{"formula": "φ-AgIn2", "sg": "I4/mcm", "case": "-3% biaxial strain in the (110) plane", "xc": "TM", "cell volume per atom [A^3/atom]": 21.1, "lab value": "unstrained AgIn2 (I4/mcm): volume 22.17 Å³/atom (diffraction)"}
{"formula": "Pb2SnSeTe2", "sg": "Cm", "xc": "SG4", "cell volume per atom [A^3/atom]": 30.6}